Bi8PdZnRh2 [Fmmm, No. 69]; r2SCAN+D3(BJ)-ATM; volume: 25.7 Å^3/atom
PuSi [Pm-3m]; HISS; volume: 21.1 Å^3/atom [experimental value: PuSi (Pnma): volume = 21.85 Å³/atom (diffraction)]
CoCdOS [P4/nmm, No. 129]; DFT (PBEsol); volume: 14.6 Å^3/atom
Rb2HgSnSe4 [I-42m]; DFT (PBEsol); volume: 29.9 Å^3/atom